DFT results

With WC, we obtain for Mg₂ZnAs₂ in P3m1 a calculated maximum gap around the Fermi energy of 0.485 eV and a calculated energy gap between occupied and unoccupied states of 0.485 eV. With PBE0, we obtain for In_Zn (site 1 of 2) in α-zinc orthovanadate (1 of 6 replaced) a calculated maximum gap around the Fermi energy of 2.933 eV, a calculated energy gap between occupied and unoccupied states of 1.043 eV, a net spin magnetization integrated over the cell of 1 Bohr magnetons and a largest atomic spin magnetic moment of 0.440 Bohr magnetons. Experimentally, undoped Zn3V2O8 (Cmce) has a band gap of 2.96 eV (powder, UV-vis absorption edge with integrating sphere). With PET-MAD-S 1.6 (machine-learned potential), we obtain for V_Ag⁰ in ZrPd₂Ag in P4/mmm (32-atom cell, chemical potentials of the pure elements) an E_f of 1.0 eV. Calculations on BaRh3Ge2 in Imma with optPBE-vdW yield a mean density of states in a window of roughly ±0.4 eV centred on EF of 0.413 states/eV per atom. Calculations on the (11-20) surface of InGa4PAs4 in R3m (4.0 Å film) with DFT-PBEsol yield an EA of 3.7 eV. With DFT-HSE06, we obtain for Ba₂TmNbO₆ in Fm3̄m a spin polarization ratio near the Fermi energy of -100 % and a largest atomic spin magnetic moment of 1.942 Bohr magnetons. Calculations on Y3AuAl3Si2 in P31m with TM yield a mean density of states in a window of roughly ±0.4 eV centred on EF of 0.447 states/eV per atom. With DFT-PBEsol, we obtain for Nb₄TeS₅ in Cm a formation energy from the elements of -1.0 eV/atom. Calculations on a (100) slab of CaRuAsF in P4/nmm (6.0 Å thick film) with DFT-HSE06 yield a workfunction of 3.9 eV. Calculations on AgCr4MnSe8 in I-4m2 with r2SCAN+rVV10 yield a mean density of states in a window of roughly ±0.4 eV centred on EF of 0.263 states/eV per atom, a spin polarization ratio near the Fermi energy of 68.14 % and a largest atomic spin magnetic moment of 4.295 Bohr magnetons. Calculations on Bi₄SeTe₅ in Imm2 with DFT-r2SCAN yield a formation energy from the elements of -0.1 eV/atom. Calculations on a (110) slab of B₂PAs in I4̄2d (9.8 Å thick film) with HISS (remark: doubtful: it includes the strain energy of another functional's geometry) yield a surface formation energy of 2.0 J/m2. With DFT-HSE06, we obtain for V_Ru⁰ in RuIr₂Co in I4̄m2 (32-atom cell, chemical potentials of the pure elements) (remark: doubtful: it includes the strain energy of another functional's geometry) an E_f of -6.6 eV. With DFT-r2SCAN, we obtain for P_N⁰ (next to 2 Al and 2 In) in In₅Al₂N₂P₅ in Imm2 (28-atom cell, chemical potentials of the pure elements) an E_f of -0.7 eV. Calculations on BeGaSiN3 in Cc with DFT (LDA) yield a calculated energy band gap of 4.2 eV. Calculations on V_S⁰ (site 2 of 2) in Zn₃SSeTe in Pm (24-atom cell, chemical potentials of the pure elements) with SevenNet-0 (machine-learned potential) yield an E_f of 3.2 eV. With DFT-HSE06, we obtain for a (100) slab of MgCoGe in P4/nmm (17.3 Å thick film) a calculated energy band gap of 0.0 eV. With PBEsol+U, we obtain for Cu₂In₂Se₃S in C2 (remark: doubtful: it includes the strain energy of another functional's geometry) an excess enthalpy over a mechanical mixture of I4̄2d CuInSe₂ and I4̄2d CuInS₂ of 1.965 meV atom⁻¹. Calculations on SrYCuSTe₂ in Cmcm with DFT-r2SCAN yield a formation energy from the elements of -1.6 eV/atom. Calculations on a two-dimensional crystal of palladium selenite (PdSeO₃) with r2SCAN+rVV10 yield an ionization potential (IP) of 4.9 eV. Calculations on Al_Pb in La₃PbC in R3̄m (1 of 7 replaced) with DFT-PBEsol yield a mean density of states in a window of roughly ±0.4 eV centred on EF of 0.576 states/eV per atom. With rev-vdW-DF2, we obtain for NbCrN in P4/nmm a mean density of states in a window of roughly ±0.4 eV centred on EF of 0.396 states/eV per atom. With optPBE-vdW, we obtain for In_Ge in SnCoGe in F4̄3m (1 of 8 replaced) a mean density of states in a window of roughly ±0.4 eV centred on EF of 0.688 states/eV per atom. Calculations on a (101) slab of Pd₄Bi₃ in I4/mmm (7.0 Å thick film) with DFT-r2SCAN yield a calculated energy band gap of 0.0 eV.